DFT results

formula & symmetry & system & measured & theory & computed band gap [eV] \\
\hline
Co3IrGe4 (cobalt iridium germanide) & C2/m, monoclinic & - & - & HSE06 & 0.0 \\
Hf2CoAl3 & P63/mmc & - & - & rSCAN & 0.0 \\
ZnMgAsH & R-3m, rhombohedral & - & - & HSE06 & 1.5 \\
C6H4F4Br2P2 & P-1, triclinic & at 1.5 GPa & - & HSE06+D3 & 3.4 \\
Mo2SSe3 & P21/m, monoclinic & - & - & HSE06+D3 & 1.4 \\
BaNiSn2 & Cmcm & - & - & HSE06 & 0.0 \\
C6H14N4O4S2 & P-1, triclinic & at 0.5 GPa & - & evGW0@r²SCAN & 6.1 \\
BS (boron monosulfide) & P-3m1, trigonal & - & BS (rhombohedral layered r-BS, R-3m): band gap 3.1 eV (powder, 300 K, UV-visible absorption spectroscopy) & rev-vdW-DF2 & 2.0 \\
Ni3PdTi2HfP4 & Pm, monoclinic & at 2 GPa & - & PBEsol & 0.0 \\
TiPt2S3Se3 & P3m1 & - & - & r²SCAN+rVV10 & 0.3 \\
BeHg5S4Te2 & P3m1 & on the lattice of BeCd5S4Te2 & - & HSEsol & 0.0 \\
CuAlF5 (copper aluminum fluoride) & Immm, orthorhombic & - & - & HSE06 & 4.3 \\